Compound; Symmetry; Functional; Result; measured
Be4KF9; P-6c2, no. 188; r²SCAN0; "computed smallest direct band-gap energy Eg,dir 11.16 eV; D_calc 2.64 g cm⁻³; decomposition energy ΔEd (compound minus competing phases) 47 meV per atom"; -
Fe4NiMgO8; C2/m, no. 12; r²SCAN+U; "largest atom-resolved magnetic moment 3.95 Bohr magnetons; magnetization 0.16 T; FM stabilisation energy against the most favourable competing order -208 meV per magnetic atom"; Fe4NiMgO8 (alloy, Fd-3m): saturation moment per atom 0.2132 μB (nanostructure, 5 K, SQUID saturation magnetization)